Computed values

When a neutral As-on-Al antisite (site 2 of 5) in In2Al5As6Sb in Cm (42-atom cell) is calculated with HSE06, the calculated max. energy gap near E_F is 0.994 eV and the calculated HOMO-LUMO gap is 0.994 eV.

We ran HSE06 on a neutral fluorine vacancy (site 1 of 3) in CsF3Sn in Pnma, #62 (40 atoms/cell) and found that its calculated max. energy gap near E_F is 2.724 eV, its calculated HOMO-LUMO gap is 0.657 eV, its total spin magnetic moment of the cell is 1 Bohr magnetons and its max. atomic spin moment m_s is 0.046 Bohr magnetons.

We ran TM on neutral gallium on the phosphorus site in Al2As5Ga4P in R3, #146 (48 atoms/cell) (remark: doubtful: the moment doesn't fit the electron count, so bands are partly filled on this k-mesh) and found that its calculated max. energy gap near E_F is 0.740 eV and its calculated HOMO-LUMO gap is 0.000 eV.

When zinc incorporated on the aluminum sublattice (next to 2 As and 2 Sb) in ordered AlP0.25As0.25Sb0.5 in Amm2, #38 (1 out of 24) is calculated with MGGAC, the calculated max. energy gap near E_F is 1.351 eV and the calculated HOMO-LUMO gap is 0.000 eV.

When AgBr2I in C2/m, #12 is calculated with r2SCAN, the calculated max. energy gap near E_F is 0.688 eV and the calculated HOMO-LUMO gap is 0.688 eV.

We ran AM05 on magnesium incorporated on the indium sublattice in ordered In0.25Ga0.5Al0.25P in Pmm2, #25 (1 out of 4) and found that its calculated max. energy gap near E_F is 1.441 eV and its calculated HOMO-LUMO gap is 0.000 eV.

We ran CAM-B3LYP on KNbO3 in P4mm and found that its calculated max. energy gap near E_F is 5.962 eV and its calculated HOMO-LUMO gap is 5.962 eV.

Experiment gives C2N2NiS2 (C2/m) a band gap of 2.5 eV (powder, diffuse reflectance). We ran rVV10 on C2N2NiS2 in C2/m, #12 (remark: doubtful) and found that its calculated max. energy gap near E_F is 1.438 eV.

When antimony incorporated on the tellurium sublattice (site 1 of 5) in Se2Te5Zn7 in Cm, #8 (1 out of 15) is calculated with r2SCAN, the calculated max. energy gap near E_F is 0.863 eV and the calculated HOMO-LUMO gap is 0.000 eV.

When gold incorporated on the gallium sublattice in Ga2Se2Te in I4_1md, #109 (1 out of 16) is calculated with HSE06, the calculated max. energy gap near E_F is 1.891 eV and the calculated HOMO-LUMO gap is 0.512 eV.

When gallium incorporated on the aluminum sublattice in AlCdSbSe in R3m, #160 (25% Ga-doped) is calculated with PBEsol+D3(BJ), the calculated max. energy gap near E_F is 0.426 eV and the calculated HOMO-LUMO gap is 0.426 eV.

We ran HSE06 on antimony incorporated on the magnesium sublattice in Cl3MgRb in Pm-3m, #221 (1 out of 7) (remark: doubtful: the run may have ended in a false, metastable or unconverged electronic or spin state) and found that its calculated max. energy gap near E_F is 3.792 eV, its calculated HOMO-LUMO gap is 0.000 eV and its max. atomic spin moment m_s is 0.449 Bohr magnetons.

When AgAl3As2Te2 in P-4m2, #115 is calculated with vdW-DF2, the calculated max. energy gap near E_F is 0.748 eV and the calculated HOMO-LUMO gap is 0.748 eV.

We ran HSE06 on a neutral bromine vacancy in Br2CdCl2Rb2 in I4/mmm, #139 (35 atoms/cell) and found that its calculated max. energy gap near E_F is 3.344 eV and its max. atomic spin moment m_s is 0.144 Bohr magnetons.

When a neutral aluminum vacancy in AlAsSe3 in C2/m, #12 (30 atoms/cell) is calculated with HISS, the calculated max. energy gap near E_F is 1.012 eV, the calculated HOMO-LUMO gap is 0.548 eV, the total spin magnetic moment of the cell is 1 Bohr magnetons and the max. atomic spin moment m_s is 0.295 Bohr magnetons.

We ran HSE06 on indium incorporated on the platinum sublattice in CuO6PtSr3 in C2/c, #15 (1 out of 4) (remark: not the ground state; doubtful) and found that its calculated max. energy gap near E_F is 1.786 eV.

Measurements on undoped V2O5 (orthorhombic layered (Pmmn)) find an optical gap of 2.3 eV (single crystal, 300 K, transmission EELS). We ran r2SCAN0 on Li substituting for V (4-fold site) in beta-V2O5 in P21/m (1 in 8) (remark: doubtful) and found that its calculated max. energy gap near E_F is 1.411 eV.

When CdPbS2 in P1, #1 is calculated with HSEsol+SOC, the calculated max. energy gap near E_F is 1.328 eV and the calculated HOMO-LUMO gap is 1.328 eV.

We ran HSE06 on Sn substituting for Rh in a sheet of RhSbS3 (1 in 8) (remark: doubtful: a missing or small moment may come from starting with too little spin, or none) and found that its calculated max. energy gap near E_F is 0.551 eV and its calculated HOMO-LUMO gap is 0.000 eV.

In experiments on Mg0.25Zn0.75O (alloy, P63mc), the band gap is 3.83 eV (film, optical absorption). We ran GW (G0W0 from r2SCAN) on cadmium incorporated on the zinc sublattice (site 2 of 2) in ordered Mg0.25Zn0.75O in Cmmm, #65 (1 out of 12) and found that its calculated max. energy gap near E_F is 3.008 eV and its calculated HOMO-LUMO gap is 3.008 eV.

As measured, K2Bi8Se13 (phase not stated) has a band gap of 0.76 eV. We ran LC-ωPBE on K2Bi8Se13 in P-1 and found that its calculated max. energy gap near E_F is 5.354 eV and its calculated HOMO-LUMO gap is 5.354 eV.

We ran PBEsol on a neutral potassium vacancy in C2CuK in P4_2/mmc, #131 (32 atoms/cell) and found that its calculated max. energy gap near E_F is 1.870 eV and its calculated HOMO-LUMO gap is 0.000 eV.

When O7Si3Zn in Cc, #9 is calculated with DD-r2SCANH, the calculated max. energy gap near E_F is 8.378 eV and the calculated HOMO-LUMO gap is 8.378 eV.

When P substituting for S in Ag2HgGeS4 in I-42m (1 in 16) is calculated with r2SCAN+rVV10 (remark: doubtful), the calculated max. energy gap near E_F is 0.218 eV.